Calculated properties

According to DFT-HSE06, a neutral Zn-on-Te antisite (site 3 of 3) in MgZn3SeTe3 (R3m) (32-atom cell) (remark: doubtful) has a net spin moment of the cell of 0.250 μB and a largest spin moment on one atom of 0.034 μB.
According to DFT-HSE06, a neutral Ag vacancy (site 2 of 7) in AuAg14Bi (Amm2) (32-atom cell) has a density of states within about 0.4 eV of the Fermi level of 0.260 states/eV per atom.
At the DFT-PBEsol level, monoclinic CsSnCl3 (No. 14) shows a lattice constant a of 5.642 Å, a lattice constant b of 7.759 Å, a lattice constant c of 16.02 Å, a density of 3.546 g/cm³, a mean distance to the nearest neighbour of 2.725 Å and a β of the conventional cell of 107.1 °. Experiment gives CsSnCl3 (P21/c) a = 5.739 Å (303 K, powder X-ray diffraction, on the paper's own axes) and a density of 3.45 g/cm³ (monoclinic, single crystal, directly measured density).
At the DFT-HSE06 level, Mg3Ta2TiOs6 (Cmmm) shows a density of states within about 0.4 eV of the Fermi level of 0.587 states/eV per atom, a shear modulus (Hill average) of 106.1 GPa, a Young's modulus (Hill average) of 272.5 GPa, a highest zone-centre vibration of the computed cell of 350.9 cm⁻¹, a Poisson's ratio (Hill average) of 0.284 and a longitudinal speed of sound in a polycrystal of 4.867 km/s.
At the DFT-HSE06 level, a neutral Ta vacancy in TaPd6Al (P4/mmm) (32-atom cell) shows a density of states within about 0.4 eV of the Fermi level of 0.404 states/eV per atom.
According to DFT (LDA), the (100) face of ScMo5 (No. 65) (d_slab = 11.1 Å) (remark: doubtful: it includes the strain energy of another functional's geometry) has a surface energy of 2.9 J/m².
At the DFT-HSE06 level, gold on the copper site (AuCu) (next to 2 Cu, 6 Ni and 4 Sn) in Ni3Cu3Sn2 (No. 47) (1 out of 12) shows a density of states within about 0.4 eV of the Fermi level of 0.356 states/eV per atom.
At the MACE-MPA-0+D3(BJ) (machine-learned potential) level, In2Ga2Se3Te (No. 6) shows a volume of 28 Å³ per atom.
At the r2SCAN+D3(BJ)-ATM level, Zr substituting for In in CuInTe2 (I-42d) (1 in 10) shows a net spin moment of the cell of 1 μB and a largest spin moment on one atom of 0.595 μB.
According to DFT-PBEsol, MgInBi (No. 62) has a density of states within about 0.4 eV of the Fermi level of 0.251 states/eV per atom.
According to DFT-HSE06, CsGaCl3 (No. 2) has a calculated smallest direct gap of 5.011 eV.
At the DFT-HSE06 level, a neutral vanadium-on-silicon antisite defect (10-fold site) in V2WSi6 (No. 21) (periodic cell with 36 atoms) shows a density of states within about 0.4 eV of the Fermi level of 0.298 states/eV per atom.
At the r2SCAN+rVV10 level, Ni substituting for Pt in LaPt4Ag (F-43m) (1 in 16) shows a substitution energy of 0.7 eV.
According to DFT-PBEsol, a (110) film of Co5Pt4 (about 11 Å thick ({100} on the underlying cubic axes), with Ni for the outermost Co) has a calculated band gap of 0.0 eV.
At the DFT (LDA) level, SrAuBi (No. 216) shows a density of states within about 0.4 eV of the Fermi level of 0.168 states/eV per atom.
At the SOGGA level, La3Cu2Al3 (P21/m) shows a density of states within about 0.4 eV of the Fermi level of 0.783 states/eV per atom.
At the DFT-r2SCAN level, silicon on the aluminum site (SiAl) in Cs2AlF5 (No. 123) (1 out of 4) (remark: doubtful) shows a substitution energy of 4.5 eV.
According to DFT-HSE06, a neutral tellurium-on-sulfur antisite defect (TeS) (site 1 of 3) in Zn6S3Se2Te (No. 8) (periodic cell with 36 atoms) has a mean outward shift of the defect site's first shell of neighbours of 0.214 Å and a largest shift of a host atom of 0.256 Å.
According to TM, Pb substituting for Ag in TiMo5IrAg (Pmm2) (1 in 4) (remark: doubtful: it includes the strain energy of another functional's geometry) has a substitution energy of 0.0 eV.
At the PBEsol+DMFT level, arsenic on the phosphorus site (AsP) in Cr4GeC2P (No. 187) (1 out of 4) shows a largest lasting moment of a d shell in the paramagnet of 0.775 μB and a largest instantaneous moment of a d shell of 2.075 μB.
At the DFT-PBEsol level, FePt2Zn (No. 123) shows a lattice constant a of 2.766 Å, a lattice constant c of 7.165 Å, a density of 15.50 g/cm³, a mean distance to the nearest neighbour of 2.644 Å and a shortest distance between two atoms of 2.637 Å.
At the DFT-HSE06 level, the (10-10) face of GdPdSb (No. 186) (d_slab = 7.9 Å) (remark: doubtful) shows a calculated band gap of 0.2 eV.
According to SCAN+rVV10, Mn3Al5 (No. 123) has a density of states within about 0.4 eV of the Fermi level of 0.456 states/eV per atom, a spin polarisation near the Fermi level of -38.83 % and a largest spin moment on one atom of 2.770 μB.
At the DFT-PBEsol level, SrPtGa (No. 187) (remark: without LO-TO splitting) shows a highest zone-center phonon of 208 cm⁻¹.